Calculated properties

[PET-OMAD-S (machine-learned potential)] RbAgHgTe2 (space group C2/m), (100) surface, 20.6 Å film: surface energy = 0.15 J/m2
[DFT-r2SCAN] AlPt₂Ba₂ (101̄0) surface (space group R3̄m), 6.3 Å thick film: work function = 2.83 eV
[PET-OMAD-S (machine-learned potential)] ZnCd₄S₄Se (1 0 0) surface (space group Imm2), 8.1 Å thick film: surface energy = 0.39 J/m2
[DFT (LDA)] In₂Rh₃Mg (101̄0) surface (space group P3̄m1), 15.5 Å thick film: work function = 4.45 eV
[r2SCAN+SOC] GaZnZr₄C₂ (112̄0) surface (space group P6̄m2), 8.2 Å thick film: work function = 2.94 eV
[DFT-PBEsol] PdNi2S4 (space group I41/amd): lattice constant a = 6.744 Å, lattice constant c = 9.535 Å
[HSE12s] Al₃Au₂RhZrHf₂ (space group Amm2), neutral Hf-on-Al antisite defect (site 2 of 2), 36-site supercell: density of states within about 0.4 eV of the Fermi level = 0.376 states/eV per atom
[DFT-r2SCAN] CuPdZrMg (space group F4̄3m), neutral Mg-on-Pd antisite defect, 32-site supercell: mean outward shift of the defect site's first shell of neighbours = 0.082 Å, largest shift of a host atom = 0.104 Å
[DFT-PBEsol] AuKBr₃ (1 0 0) surface (space group C2/m), 16.2 Å thick film: surface energy = 0.13 J/m2
[DFT-PBEsol] In4Ga2AlAs7 (space group R3m), neutral In vacancy (site 3 of 4), 56-atom cell: computed gap between filled and empty levels = 0.000 eV
[DFT-r2SCAN] Ir₂RuWO₈ (space group Cmm2), neutral Ir-site vacancy (site 2 of 2), 24-atom simulation cell, with respect to the elemental phases: formation energy = 1.21 eV
[HSE12s] MgY4In3, (100) film, about 10 Å thick ({110} on the underlying cubic axes): density of states within about 0.2 eV of the Fermi level = 0.617 states/eV per atom
[r2SCAN+D3(BJ)] Zn₃P₂O₈ (space group P1̄): volume = 11.0 Å³/atom [lab value: Zn3P2O8 (C2/c): volume = 12.80 Å³/atom (diffraction)]
[DFT-HSE06] CuLaMg₄ (space group P6̄2m), neutral La-site vacancy, 54-site supercell: density of states within about 0.4 eV of the Fermi level = 0.524 states/eV per atom
[DFT-r2SCAN] GaZnIr₂ (1 1 0) surface (space group P4/mmm), 8.5 Å thick film: work function = 5.02 eV
[DFT-PBEsol] CoFeZr₄ (space group I422), substitutional Mo on the Zr site, 1/16 substitution: density of states within about 0.4 eV of the Fermi level = 1.171 states/eV per atom